DFT results

Crystal & Symmetry & Case & Functional & Result & experiment \\
\hline
Cs2CuMnF6 & I4/mmm & - & r²SCAN+rVV10 & theoretical E$_g$ 0.0 eV & - \\
triclinic O5 Pb3 Ti1 & No. 1 & - & DD-r²SCANH with spin-orbit coupling & theoretical E$_g$ 4.0 eV & - \\
tetragonal Cl3 Fe1 O1 Zn1 & No. 115 & double counting: following, kelvin: 600 & PBEsol+DMFT at 600 K, paramagnetic & theoretical paramagnetic-phase band gap from dynamical mean-field theory 4.2 eV; largest long-lived local moment along one axis in paramagnetic DMFT 4.7 μ_B; maximum DMFT instantaneous local moment √⟨m_z²⟩ 4.74 μ_B & - \\
B2 ScZn & No. 221 & - & r2SCAN meta-GGA & density 4.96 g/cm^3; cohesive energy per atom 3.16 eV atom⁻¹; total DOS at the Fermi energy 0.75 per eV per atom & - \\
hexagonal As1 Ca1 & No. 189 & - & r²SCAN+rVV10 & enthalpy of formation -1.3 eV atom⁻¹ & - \\
Tm2Zr3Pd10Sn5 & R-3m & - & GGA-PBE & enthalpy of formation -0.8 eV atom⁻¹ & - \\
monoclinic Cu1 Te6 Th2 & No. 6 & - & r²SCAN+rVV10 & volume 31 Å3/atom & - \\
hexagonal Ba1 Ga1 Pd2 & No. 194 & - & r²SCAN+rVV10 & volume 23 Å3/atom & - \\
monoclinic Nb3 Rb2 Tc3 Te6 & No. 6 & - & r2SCAN meta-GGA & magnetization M 0.0 μ_B/atom & - \\
orthorhombic B3 W1 Zr2 & No. 63 & - & GGA-PBE & density 8.96 g/cm^3; formation energy with respect to competing phases 161 meV per atom; cohesive energy per atom 7.23 eV atom⁻¹; total DOS at the Fermi energy 0.36 per eV per atom & - \\
orthorhombic Ba11 Na1 Nd6 Zn36 & No. 44 & - & r2SCAN meta-GGA & density 5.88 g/cm^3; formation energy with respect to competing phases 18 meV per atom; total DOS at the Fermi energy 0.63 per eV per atom & - \\
orthorhombic Bi1 Cl2 Cu1 Se1 & No. 62 & - & HSE06 hybrid DFT & theoretical E$_g$ 1.8 eV & band gap = 1.33 eV (powder, 300 K, diffuse reflectance) \\
cubic F6 Mn1 Rb1 Zr1 & No. 216 & - & r²SCAN+U & spontaneous magnetization 0.00 T & - \\
tetragonal Mn4 P2 Sc1 & No. 136 & - & r2SCAN meta-GGA & magnetization M 0.0 μ_B/atom & - \\
triclinic As1 B1 O6 Ti1 & No. 1 & - & DD-r²SCANH with spin-orbit coupling & theoretical E$_g$ 7.2 eV & - \\
Eu3Ge5 & P-62m & - & r²SCAN+rVV10 & maximum local magnetic moment 6.76 μ_B; spontaneous magnetization 0.00 T; absolute value of the spin polarization at E$_F$ 0.0 %; E(lowest non-FM order) − E(FM) -11 meV per magnetic atom & - \\